First-principles data

LDA predicts that tetragonal Au2In (space group I4/mmm, #139) (remark: doubtful) has an average Fermi velocity of 11.26 10⁵ m/s. AM05 predicts that cubic CoPt (space group Pm-3m, #221) (remark: doubtful) has an average Fermi velocity of 2.261 10⁵ m/s. PBEsol gives rhombohedral AgNiAsCl (space group R3m, #160) an average Fermi velocity of 2.812 10⁵ m/s. LDA predicts that double hexagonal close-packed La (P63/mmc starting geometry) (remark: doubtful) has an average Fermi velocity of 2.800 10⁵ m/s. LDA predicts that cubic ErNiBi (space group F-43m, #216) (at the lattice parameters of ScNiBi) has an average Fermi velocity of 0.328 10⁵ m/s and a highest spin moment of any atom of 2.700 μ_B. LDA predicts that tetragonal GaYN2 (space group P4/mmm, #123) has an average Fermi velocity of 3.267 10⁵ m/s. LDA predicts that rhombohedral TaCrC2 (space group R-3m, #166) (at the lattice parameters of TaWC2) has an average Fermi velocity of 2.921 10⁵ m/s, a spin polarisation near the Fermi level of 39.62 % and a highest spin moment of any atom of 1.621 μ_B. WC predicts that Heusler Co2FeSi has an average Fermi velocity of 2.643 10⁵ m/s and a highest spin moment of any atom of 2.737 μ_B. As measured, Co2FeSi (Fm-3m) has an ordered moment of 2.6 μB (L2_1 full Heusler, for Fe, 300 K, XMCD at L2). revTPSS predicts that hexagonal ordered Cd0.5Hg0.5Te (space group P-6m2, #187) has an average Fermi velocity of 2.772 10⁵ m/s. PBEsol gives rhombohedral CdGePSb (space group R3m, #160) (at the lattice parameters of CdGePAs) an average Fermi velocity of 4.064 10⁵ m/s. LDA+SOC gives tetragonal Ba2SbI (space group P4/mmm, #123) (biaxially strained by +2.4% in the (001) plane, cell otherwise fixed) an average Fermi velocity of 2.396 10⁵ m/s. AM05 predicts that trigonal PbSiCSn (space group P3m1, #156) (at the lattice parameters of GeSiCSn) (remark: doubtful) has an average Fermi velocity of 4.202 10⁵ m/s. r2SCAN gives L11 NiCu an average Fermi velocity of 3.739 10⁵ m/s. optB86b-vdW gives CsCl-type AuLi (space group Pm-3m, #221) (remark: doubtful) an average Fermi velocity of 9.403 10⁵ m/s. PBE predicts that rhombohedral PdMg (space group R-3m, #166) (remark: doubtful) has an average Fermi velocity of 8.780 10⁵ m/s. r2SCAN predicts that L12-ordered NiPt3 (remark: doubtful) has an average Fermi velocity of 3.227 10⁵ m/s. PBE predicts that YPb3 (space group Pm-3m) (remark: doubtful) has an average Fermi velocity of 6.477 10⁵ m/s. vdW-DF-cx gives tetragonal HgLi3 (space group I4/mmm, #139) an average Fermi velocity of 8.038 10⁵ m/s. PBEsol predicts that L12 LuAl3 (biaxially strained by +2% in the (001) plane) (remark: doubtful) has an average Fermi velocity of 6.833 10⁵ m/s. PBE+D3 gives Se (space group C2/m) an average Fermi velocity of 6.149 10⁵ m/s and a total-energy difference E − E_P3221 of 123.3 meV atom⁻¹. LDA gives trigonal AuTlAsCl (space group P3m1, #156) (at p = 2 GPa) (remark: doubtful) an average Fermi velocity of 3.549 10⁵ m/s. PBE+SOC predicts that hexagonal ordered Sn0.5Ge0.5 (space group P63/mmc, #194) has an average Fermi velocity of 9.254 10⁵ m/s. LDA gives trigonal PdAgCuBi (space group P3m1, #156) (at the lattice parameters of PdAgCuIn) (remark: doubtful) an average Fermi velocity of 7.779 10⁵ m/s. PBE predicts that hexagonal MnVC2 (space group P-6m2, #187) (remark: doubtful) has an average Fermi velocity of 2.399 10⁵ m/s.